Sc₃ReC₄ in Immm by PBE → density ρ 6.55 g cm⁻³, atomisation energy per atom 6.88 eV/atom, N(E_F) 0.18 per eV per atom
BiCdO₂I in I4mm by r2SCAN+D4 → density ρ 7.77 g cm⁻³
Rb2SeF6 in Fm-3m by HSE06 → calculated E_gap 5.65 eV
ruthenium monoboride in Cmcm by r²SCAN → atomic volume 9.7 Å^3/atom
Sr₄Ag₂C₆Se₅ in P-1 by HSE06 → calculated E_gap 0.00 eV
KBeGaAs₂ in I-4m2 by r2SCAN+rVV10 → net magnetization 0.00 μB per atom
CuMn2O4 in C2/c by r²SCAN → calculated E_gap 0.25 eV
NaMo₂O₄ in P2₁/m by PBEsol → density ρ 5.52 g cm⁻³
LiVO₂ in P-6m2, no spin by r²SCAN → atomic volume 8.2 Å^3/atom
MnRuRhAs in P4/nmm by r²SCAN → heat of formation -0.31 eV/atom
K₅CuO₂S in P4/mmm by r2SCAN+rVV10 → net magnetization 0.00 μB per atom
Lu₄Ru₇Ge₆ in Im-3m by r²SCAN → atomic volume 16.4 Å^3/atom; vs expt.: volume 16.45 Å³/atom (diffraction)
BaSrZr2O6 in I-42m by HSE06 → heat of formation -3.41 eV/atom
Hf₂Ir₂Bi in P4/mbm by PBE → density ρ 15.86 g cm⁻³, energy above the convex hull of competing phases 125 meV per atom, atomisation energy per atom 6.64 eV/atom, N(E_F) 0.44 per eV per atom
K5BiO5 in Cm by HSE06 → calculated smallest valence-to-conduction band separation at the same k-point 2.72 eV
Li₂Fe(SO₄)₂ in P-3 by r2SCAN+U → atomic volume 11.6 Å^3/atom
In₂CrTe₄ in I4/m by r²SCAN → largest atomic magnetic moment 3.76 μB, μ_0M_s 0.00 T, energy change from FM to the most stable non-FM ordering -1 meV per magnetic atom
NiMnN in P4/mmm by r2SCAN+rVV10 → atomic volume 10.1 Å^3/atom
La₂MgAs₂ in P4/mbm by r²SCAN → heat of formation -1.33 eV/atom
LiTaOF₄ in C2/m by r2SCAN+rVV10 → net magnetization 0.00 μB per atom
TmAlO₃ perovskite by PBE → atomic volume 10.2 Å^3/atom
alpha-Eu₂GeS₄ by r²SCAN → heat of formation -1.59 eV/atom
NaBe₂(BO₃)Cl₂ in R32 by r2SCAN+rVV10 → net magnetization 0.00 μB per atom
MgHfPt₂Bi₂ in I-42d by r²SCAN → atomic volume 22.7 Å^3/atom